Simulation summary

| Crystal | Symmetry | System | Theory | Remark | Result | experimental value |
|---|---|---|---|---|---|---|
| BiTe | P-3m1 | - | r2SCAN+D4 | - | magnetization M 0.00 μB/atom | - |
| NaB3CN2 | Cmcm | - | HSE06 | - | volume per atom 11.3 Å³ per atom | - |
| Sr7MgBi4I4 | Pc | - | r2SCAN+rVV10 | - | ρ_calc 5.23 g/cc; ΔE vs. competing phases 26 meV per atom; cohesive energy 3.35 eV/atom | - |
| NaBa2IrO6 | Fm-3m | - | r²SCAN | - | volume per atom 14.2 Å³ per atom | - |
| Sb2SeS2 | R-3m | - | r2SCAN+D4 | - | computed band gap Eg 0.70 eV | Sb2SeS2 (alloy, Pnma): band gap = 1.42 eV (film, optical transmission) |
| LiCuMgSnS4 | I-4 | - | HSE06+D3 | - | computed smallest valence-to-conduction band separation at the same k-point 2.48 eV; computed Eg (with SOC) 2.48 eV; ρ_calc 3.48 g/cc; ΔE vs. competing phases 34 meV per atom | - |
| CaLu2ZrSeS5 | P1 | - | r2SCAN+rVV10 | - | ρ_calc 4.83 g/cc; ΔE vs. competing phases 18 meV per atom; cohesive energy 5.71 eV/atom | - |
| Pb8Tb18MgI18 | P-3m1 | - | HSE06 | 4f levels left out | computed band gap Eg 0.00 eV | - |
| Mn2Co3Pd7 | P-3m1 | - | r²SCAN | - | ρ_calc 10.13 g/cc; ΔE vs. competing phases 107 meV per atom; cohesive energy 4.25 eV/atom; N(EF) 0.63 per eV per atom | - |
| SrHfTeO6 | P312 | - | r²SCAN | - | E_f -2.56 eV/atom | - |
| Cd2GeTeSe3 | P1 | - | r2SCAN+rVV10 | - | ρ_calc 5.58 g/cc; ΔE vs. competing phases 10 meV per atom; cohesive energy 2.95 eV/atom | - |
| Rb2ZnH4 | Pnma | - | r²SCAN | - | ρ_calc 3.09 g/cc; ΔE vs. competing phases -45 meV per atom; cohesive energy 2.08 eV/atom | - |
| BiSbF8 | P-1 | - | HSE06 | - | volume per atom 16.4 Å³ per atom | - |
| Re3CO | P-3m1 | - | the RPA on the rivals' mixture (on r2SCAN's orbitals) | - | ΔE_RPA relative to the competing phase mixture 28 meV per atom | - |
| Rb2VSe3 | Cmcm | - | r2SCAN+rVV10 | the magnetic order is undecided | maximum on-site magnetic moment 1.11 μ_B; Js 0.06 T; E(lowest non-FM order) − E(FM) 0.0 meV per magnetic atom | - |
| MgV2O6 | C2/m | (10-1) surface | r²SCAN | - | surface energy σ 0.58 J m⁻² | - |